| compound | space group | case | functional | remark | result | experimental value |
|---|---|---|---|---|---|---|
| SnPtS₂Se₂ | - | nanosheet, +1% uniaxial strain in its plane, at right angles to a shortest lattice vector | r2SCAN | - | unit cell dimension a 3.682 Å; lattice parameter b 6.432 Å; mean distance to the closest neighbouring atom 2.479 Å; separation of the outermost nuclei along the surface normal 2.884 Å; minimum first-shell distance around Se 2.502 Å; maximum first-shell bond length around selenium 2.694 Å | - |
| calcium copper oxide (CaCuO₂) | P4/mmm | +2.4% biaxial strain in the (001) plane | MACE-MPA-0 (machine-learned potential) | - | strain energy Es 16.69 meV per atom; average in-plane stress (σxx + σyy)/2 (tensile > 0) 8.851 GPa | - |
| germanium | - | - | PBEsol | - | average volume per atom 22.9 Å3/atom | volume 22.63 Å³/atom (298 K, diffraction) |
| Ca-Pt-Zn-Ga compound CaPtZnGa | R3m | - | PBEsol | - | N(E) within ~0.2 eV of EF 0.470 states/eV per atom; average Fermi velocity 5.839 10⁵ m/s | - |
| gold | - | at 8 GPa | PBEsol | - | unit cell dimension a 4.025 Å; volumetric mass density 20.06 g/cm³; mean distance to the closest neighbouring atom 2.846 Å; minimum first-shell distance around Au 2.846 Å; maximum first-shell bond length around gold 2.846 Å; dilatation ΔV/V -4.000 % | Au (cubic, Fm-3m) at ambient pressure: a = 4.07 Å; Au (native gold, Fm-3m) at ambient pressure: density 19.3 g/cm³ |
| wurtzite aluminum antimonide | - | -2.25% biaxial strain in the (10-10) plane | PET-MAD-S 1.6+D3(BJ) (machine-learned potential) | - | lowest q = 0 optical phonon frequency ν_opt (minus sign if imaginary) 45.53 cm-1 | - |
| barium lead titanium oxide (BaPbTi₂O₆) | P4/mmm | - | SevenNet-l3i5 (machine-learned potential) | - | average volume per atom 12.8 Å3/atom | - |
| barium titanium tantalum oxide (Ba₂TiTaO₆) | P4/mmm | -0.75% biaxial strain in the (001) plane | PBE | - | out-of-plane strain normal to (001) 0.514 % | - |
| tantalum tungsten selenide (TaWSe₄) | - | nanosheet, +2% uniaxial strain in its plane, at right angles to a shortest lattice vector, other dimensions held | PBE | - | mean distance to the closest neighbouring atom 2.576 Å; separation of the outermost nuclei along the surface normal 3.354 Å; minimum first-shell distance around Ta 2.592 Å; maximum first-shell bond length around tantalum 2.627 Å | - |
| potassium europium zinc antimonide (K₂EuZnSb₂) | Pmc2₁ | - | PBE+U | - | unit cell dimension a 4.889 Å; lattice parameter b 9.789 Å; lattice parameter c 8.223 Å | - |
| barium zinc oxide (Ba₂ZnO₃) | C2/c | - | PBEsol | - | theoretical band gap Eg 2.89 eV | - |
| barium aluminum hafnium oxide (BaAl₂HfO₆) | P4/mmm | - | HSE06@PBE | - | theoretical band gap Eg 3.85 eV | - |
| marcasite-type ruthenium diantimonide | - | - | rev-vdW-DF2 | - | lowest q = 0 optical phonon frequency ν_opt (minus sign if imaginary) 88.02 cm-1 | - |
| sodium bismuth selenide (Na₃BiSe₄) | I-43m | - | PET-OMAD-S (machine-learned potential) | - | longitudinal sound speed in the polycrystalline material 2.576 km/s; isotropic aggregate VS 1.216 km/s; elastic-constant Debye temperature TD 138.6 K | - |
| T′-phase lanthanum cuprate | - | at 2 GPa | PBE | - | average volume per atom 14.4 Å3/atom | La2CuO4 (Cmce) at ambient pressure: volume 13.63 Å³/atom (diffraction) |
| Li₂BiSbS₄ | Pmma | - | LDA | - | average volume per atom 20.3 Å3/atom | - |
| layered LiTiO₂ | - | +1.6% uniaxial strain along [1-100] | PET-MAD-S 1.6 (machine-learned potential) | - | average volume per atom 9.0 Å3/atom | - |
| tantalum niobium silicide (Ta₃Nb₃Si₄) | Amm2 | +1.6% biaxial strain in the (001) plane, other dimensions held | PBE | - | N(E) within ~0.2 eV of EF 0.642 states/eV per atom; strain energy Es 10.93 meV per atom; average in-plane stress (σxx + σyy)/2 (tensile > 0) 6.866 GPa | - |
| In₆Te₃SeS₂ | - | nanosheet | LDA | doubtful | ionization potential (IP) 5.81 eV | - |
| lithium manganese nickel oxide (Li₄Mn₃NiO₈) | R-3m | - | PET-OMat-S (machine-learned potential) | not the ground state | lowest q = 0 optical phonon frequency ν_opt (minus sign if imaginary) -384.1 cm-1 | - |
| scandium vanadium silicide (ScVSi₂) | Pmn2₁ | - | AM05 | - | average volume per atom 15.0 Å3/atom | - |
| MgI₂O₆ | P3 | +1.6% biaxial strain in the (0001) plane, other dimensions held | PBE+D3(BJ) | - | mean distance to the closest neighbouring atom 1.869 Å; minimum first-shell distance around O 1.836 Å; maximum first-shell bond length around oxygen 2.097 Å | - |
| indium aluminum oxide (InAlO₃) | R3c | +1.5% uniaxial strain along [1-100], other dimensions held | PET-OMAD-S (machine-learned potential) | - | strain energy Es 2.526 meV per atom; uniaxial stress σ (positive in tension) 5.189 GPa | - |
| Bi₂Sr₂MgCu₂O₈ | I4/mmm | at 1.5 GPa | PBE+D3(BJ) | - | unit cell dimension a 3.683 Å; lattice parameter c 30.12 Å; volumetric mass density 7.094 g/cm³; mean distance to the closest neighbouring atom 2.138 Å; minimum first-shell distance around Cu 1.842 Å; maximum first-shell bond length around copper 1.842 Å | - |